First-principles data

| compound | space group | case | measured | theory | remark | result |
|---|---|---|---|---|---|---|
| HfWO5 | I4mm | at 8 GPa | - | LDA | - | calculated E_g (direct) 1.635 eV |
| tetragonal LaIrSi3 | I4mm | - | band gap 0 eV (a metal, no gap) | PBEsol | - | calculated band gap E_g 0.00 eV |
| TaCr3Si4 | R3 | - | - | revPBE | - | average volume per atom 13.3 Å3/atom |
| orthorhombic SrBiO2Cl | Cmcm | - | - | PET-MAD-S 1.6 (machine-learned potential) | without LO-TO splitting | ω_max(Γ) 571 cm^-1 |
| CoAgAl2 | P4/mmm | -2% biaxial strain in the (001) plane | - | WC | - | DOS within ~0.2 eV of E_F 0.353 states/eV per atom; spin polarization near the Fermi level 19.76 %; maximum spin magnetic moment on a single atom 0.457 μ_B |
| trigonal ordered Ta0.75Nb0.25N | P3m1 | - | - | PBE | - | DOS within ~0.2 eV of E_F 0.220 states/eV per atom |
| Cu5S3Se2 | R3m | - | - | rSCAN | doubtful: it includes the strain energy of another functional's geometry | ΔH_f -0.23 eV atom⁻¹ |
| Cd2V2O7 | C2/m | -1.2% biaxial strain in the (001) plane | - | PBEsol | - | harmonic mean of the directional hole effective masses 2.001 m_e; strain energy 1.146 meV/atom; mean in-plane normal stress in the tension-positive convention -0.953 GPa |
| orthorhombic ordered YMg1.5Cd2.5 | Amm2 | - | - | r2SCAN | - | average volume per atom 24.2 Å3/atom |
| MnP-type NiSi | - | +2.4% strain applied along the [001] axis | NiSi (Pnma): a = 5.173, b = 3.338, c = 5.605 Å (diffraction, on the paper's own axes); unstrained NiSi (orthorhombic, Pnma): density 5.92 g/cm³ (theoretical density) | PBE | - | lattice parameter a 5.191 Å; b 3.300 Å; length of lattice vector c 5.753 Å; ρ_calc 5.848 g/cm³; ⟨d_NN⟩ 2.292 Å; shortest Ni–neighbor distance in the first coordination shell 2.292 Å |
| BaCuGaH6 | F-43m | - | - | PET-OMat-S (machine-learned potential) | - | average volume per atom 11.9 Å3/atom |
| trigonal Hf3V2Se10 | P-3m1 | (0001) biaxial strain, ε = -1.5% | - | PBE+D3(BJ) | - | lattice parameter a 3.541 Å; length of lattice vector c 29.80 Å; ρ_calc 7.324 g/cm³; ⟨d_NN⟩ 2.589 Å; shortest V–neighbor distance in the first coordination shell 2.519 Å; longest V–neighbour distance in the first coordination sphere 2.520 Å |
| Pb3ZrTi2O9 | Pmm2 | +1.6% biaxial strain in the (001) plane, other dimensions held | - | PET-OMat-S (machine-learned potential) | - | strain energy 5.685 meV/atom; mean in-plane normal stress in the tension-positive convention 3.834 GPa |
| ZnSnO3 | C2/m | - | - | MACE-MPA-0 (machine-learned potential) | - | average volume per atom 12.8 Å3/atom |
| orthorhombic SrSc2ZrO6 | Pmc21 | - | - | r2SCAN | - | harmonic mean of the directional hole effective masses 1.702 m_e |
| orthorhombic Ca3AsSb | Pmm2 | - | - | vdW-DF-cx | doubtful | harmonic mean of the directional hole effective masses 0.653 m_e |